Calculated properties

- ordered Al0.75In0.25P (P-43m), -0.5% biaxial strain in the (001) plane: SevenNet-l3i5 (machine-learned potential) volume 22.0 Å³/atom
- Sr2N (R-3m), +0.5% uniaxial strain along [0001]: PET-OMAD-S (machine-learned potential) volume 30.7 Å³/atom
- FeCoB (Ima2): PBEsol volume 8.5 Å³/atom
- β-SnS (Cmcm), +0.8% uniaxial strain along [001]: rev-vdW-DF2 volume 24.2 Å³/atom; vs experimental value: unstrained SnS (Pnma): volume 24.54 Å³/atom (diffraction)
- cubic perovskite CdTiO3 (Pm-3m): PBE volume 11.8 Å³/atom; vs experimental value: volume 10.55 Å³/atom (diffraction)
- InGaZnO4 (R3m), -1.5% uniaxial strain along [1-100]: PBE volume 12.1 Å³/atom
- Sr2HfTiO6 (Amm2), -2% biaxial strain in the (001) plane: SevenNet-0 (machine-learned potential) volume 13.1 Å³/atom
- SnSiO4 (Cmmm), -2% biaxial strain in the (001) plane: PBEsol volume 9.7 Å³/atom
- AuCuSn8 (C222), -2% uniaxial strain along [100]: PBEsol volume 24.0 Å³/atom
- B4NPAs2 (R3m): r2SCAN volume 11.3 Å³/atom
- NaPd2O3 (R-3m): MACE-MPA-0 (machine-learned potential) volume 15.2 Å³/atom
- SbNbCl8 (C2/m): vdW-DF-cx volume 27.0 Å³/atom
- NaNdZr2O6 (Fm-3m), at 15 GPa: PBE volume 13.1 Å³/atom
- Te2Se7 (P1), at 1 GPa: PBEsol volume 24.8 Å³/atom
- ordered Cd0.5Zn0.5Se (P3m1): PBE volume 26.6 Å³/atom
- ZnTe (F-43m), -1% biaxial strain in the (001) plane: PET-MAD-S 1.6 (machine-learned potential) volume 28.3 Å³/atom; vs experimental value: unstrained ZnTe (F-43m): volume 28.08 Å³/atom (diffraction)
- In2GaAs3 (Imm2): PET-OMat-S (machine-learned potential) volume 27.6 Å³/atom
- CuGaW2O8 (P2), -1.2% uniaxial strain along [001]: PET-MAD-S 1.6 (machine-learned potential) volume 10.7 Å³/atom
- ordered Zr0.5Ti0.5Si2 (Amm2): PBEsol volume 15.2 Å³/atom
- Gd2CuS4 (I4/mmm): SevenNet-0 (machine-learned potential) volume 20.7 Å³/atom
- RbAgI2 (P-3m1), at 2 GPa: PET-MAD-S 1.6 (machine-learned potential) volume 34.4 Å³/atom
- K2ReCl3Br3 (R3m): MACE-MPA-0 (machine-learned potential) volume 31.6 Å³/atom
- BaCaHfTiO6 (I-4), -3% biaxial strain in the (001) plane: LDA volume 11.9 Å³/atom
- Sr3ZrHfTiO9 (Amm2), at 6 GPa: LDA volume 12.5 Å³/atom
- CdZnP2S6 (C2), +1% biaxial strain in the (001) plane: PBE+D3(BJ) volume 20.7 Å³/atom
- Ga6N3P2As (P3m1), +1.2% biaxial strain in the (0001) plane: PBEsol volume 16.1 Å³/atom
- Mg2Cr3O8 (P6_3mc): PBE+U volume 10.8 Å³/atom
- NbSi4C5 (I-4m2): PBEsol volume 11.1 Å³/atom
- Zr5C2N3 (R-3m): PET-OMat-S (machine-learned potential) volume 12.5 Å³/atom
- CsBiF6 (R-3): LDA volume 16.5 Å³/atom; vs experimental value: volume 18.78 Å³/atom (diffraction)
- ε-Bi2O3, -0.5% biaxial strain in the (100) plane: PBEsol volume 17.4 Å³/atom; vs experimental value: unstrained Bi2O3 (Pccn): volume 17.62 Å³/atom (293 K, diffraction)
- Sr2ZrRuO6 (I4/m), -1.5% biaxial strain in the (001) plane: PBEsol volume 12.6 Å³/atom